Computed values

Ni₅Cu in P-6m2, No. 187 (-1.5% (0001) biaxial strain) was studied in DFT-PBEsol, where its average volume per atom equals 10.3 Å^3/atom.
InGa₆P₇ in I-4m2, No. 119 (+2% (110) biaxial strain) was studied in PET-OMat-S (machine-learned potential), where its average volume per atom equals 22.1 Å^3/atom.
C₆H₃Cl₃ in C2/c, No. 15 was studied in rVV10, where its direction-averaged hole mass m_h (harmonic mean) equals 1.828 m0.
Within MEAM (force field), L12 Pt₃Al (+2% biaxial strain parallel to (111), zero out-of-plane strain) is found to have an E_strained − E_unstrained of 20.42 meV/atom and a ⟨σ_∥⟩ (tension positive) of 10.60 GPa.
GeMg₃O₄ in R-3m, No. 166 was studied in WC, where its calculated bandgap equals 1.75 eV.
Within SOGGA11, Zr₂AgNi₃In₂ in P-4m2, No. 115 (+1.5% [001] uniaxial strain) is found to have a near-Fermi-level density of states (DOS, window half-width ≈ 0.2 eV) of 0.733 states/eV per atom, an E_strained − E_unstrained of 0.334 meV/atom and a uniaxial stress σ (positive in tension) of 0.764 GPa.
Within DFT-PBEsol, Zr3VAu2 in Cm is found to have a heat of formation of -0.25 eV/atom.
Within DFT-HSE06, tetragonal tungsten bronze K₃Li₂Nb₅O₁₅ in P4/mbm, No. 127 (-1.5% (110) biaxial strain) is found to have a calculated E_g^dir of 3.612 eV, a direction-averaged hole mass m_h (harmonic mean) of 1.904 m0, an E_strained − E_unstrained of 7.341 meV/atom and a ⟨σ_∥⟩ (tension positive) of -6.356 GPa. When unstrained K3Li2Nb5O15 (P4bm) is measured, the band gap is 3.2 eV (298 K).
HfNi₃Si₄ in Pm, No. 6 (-1.5% (010) biaxial strain) was studied in DFT-HSE06, where its calculated bandgap equals 0.00 eV.
Within HISS, C22H4F8O2 in P-1 (at 4 GPa) is found to have a calculated E_g^dir of 2.708 eV.
Within TASK, BaAl2TiO6 in R-3 (on the lattice of BaAl2HfO6) is found to have a 50th-percentile optical transition energy of 10.20 eV.
LiNbS3 in R-3 was studied in DFT-r2SCAN, where its direction-averaged hole mass m_h (harmonic mean) equals 0.915 m0.
Eu₂O₂Se in P-3m1, No. 164 (+4.5% [11-20] uniaxial strain) was studied in DFT-PBEsol, where its near-Fermi-level density of states (DOS, window half-width ≈ 0.2 eV) equals 1.931 states/eV per atom, its spin polarization near the Fermi level equals 98.47 %, its largest on-site spin moment equals 6.119 Bohr magnetons, its E_strained − E_unstrained equals 10.86 meV/atom and its uniaxial stress σ (positive in tension) equals 4.359 GPa.
Within optB88-vdW, post-perovskite magnesium metagermanate in Cmcm, No. 63 (-0.5% (001) biaxial strain) is found to have a direction-averaged hole mass m_h (harmonic mean) of 1.716 m0.
Fe₉Co₂Ni in P4/mmm, No. 123 was studied in DFT-r2SCAN, where its K_0 equals 187 GPa.
Li₂CdSnS₄ in I-42m, No. 121 was studied in r²SCANh, where its average volume per atom equals 22.6 Å^3/atom. Experiment gives Li2CdSnS4 (Pmn21) a volume of 22.48 Å³/atom (296 K, diffraction).